Computed values

PBEsol run on γ-copper(I) iodide in F4̄3m finished: average volume per atom = 26.1 Å^3/atom [experimental value: volume 27.74 Å³/atom (diffraction)]
r2SCAN+D3(BJ)-ATM run on monoclinic LaBiO₄ in C2/c finished: average volume per atom = 14.7 Å^3/atom
PET-OMat-S (machine-learned potential) run on alpha-VIr in Cmmm finished: average volume per atom = 13.8 Å^3/atom [experimental value: volume 13.67 Å³/atom (diffraction)]
r2SCAN+D3(BJ)-ATM run on rhombohedral Ti₂AlC in R3m finished: average volume per atom = 13.7 Å^3/atom
r²SCAN run on tetragonal ordered ZrSe₀.₇₅S₀.₂₅ in I4mm finished: average volume per atom = 20.2 Å^3/atom
PBEsol run on monoclinic Y₂ZrC₃ in C2/m finished: average volume per atom = 14.7 Å^3/atom
r²SCAN run on orthorhombic LiLuRhSb in Imm2 finished: average volume per atom = 17.4 Å^3/atom
MS-B86bl run on rhombohedral Pd₃B₂ in R3̄c finished: average volume per atom = 11.9 Å^3/atom
PBEsol run on La4PdPt3Si4 in C2 finished: average volume per atom = 21.6 Å^3/atom
r2SCAN+SOC run on cubic Pd₃PtCu₄ in Im3̄m finished: average volume per atom = 13.3 Å^3/atom
r²SCAN run on orthorhombic Ta₅Mn in Cmmm finished: average volume per atom = 16.8 Å^3/atom
MACE-MPA-0 (machine-learned potential) run on orthorhombic VCu₇Ru in Imm2 finished: average volume per atom = 12.5 Å^3/atom